Computed values

LaAgCdAs2 (P3m1) was studied in HSE06, where its atomic volume equals 24.3 Å^3/atom.

Cd3ZnO4 (P-43m) was studied in PBEsol, where its atomic volume equals 14.9 Å^3/atom.

B19 WIr (Pmma) (-0.75% biaxial strain in the (010) plane) was studied in r2SCAN+rVV10, where its atomic volume equals 14.7 Å^3/atom. As measured, unstrained WIr (Pmma) has a volume of 14.78 Å³/atom (diffraction).

NaIrS2 (P-3m1) was studied in GAM, where its atomic volume equals 18.3 Å^3/atom.

Within LDA, Ca2Sn3PbTe6 (C2) is found to have an atomic volume of 31.0 Å^3/atom.

C2FNO (P-1) was studied in HSE06+D3, where its atomic volume equals 15.8 Å^3/atom.

Within PBEsol, Al2AsSb (P3m1) ((0001) in-plane biaxial strain of +1%) is found to have an atomic volume of 26.3 Å^3/atom.

In2Al5P3As4 (R3m) was studied in SevenNet-0 (machine-learned potential), where its atomic volume equals 23.9 Å^3/atom.

Within r2SCAN, MgPb2SSe2 (Cmc2_1) is found to have an atomic volume of 27.7 Å^3/atom.

MgBeC4 (Cmmm) was studied in rVV10, where its atomic volume equals 11.6 Å^3/atom.

Within PET-OMAD-S (machine-learned potential), Hg5ZnSe2Te4 (P3m1) is found to have an atomic volume of 31.6 Å^3/atom.

MoRh2 (Cmcm) was studied in MACE-MPA-0 (machine-learned potential), where its atomic volume equals 14.5 Å^3/atom.

K3Cu3As2 (R-3m) was studied in PBEsol+D3, where its atomic volume equals 22.9 Å^3/atom.

Within MACE-MPA-0 (machine-learned potential), Au7Ge (Fm-3m) is found to have an atomic volume of 18.2 Å^3/atom.

Within PET-MAD-S 1.6 (machine-learned potential), TlGaCl2F4 (C2/m) is found to have an atomic volume of 16.2 Å^3/atom.

Sc2PN (P4/mmm) (pressure: 1.5 GPa) was studied in rVV10, where its atomic volume equals 15.3 Å^3/atom.